FeN (No. 216), (110) face
functional: r2SCAN
ionization potential: 4.4 eV

Sn3Y5 (No. 193)
functional: r2SCAN
volume: 29 Å³ per atom
measured: volume = 28.03 Å³/atom (diffraction)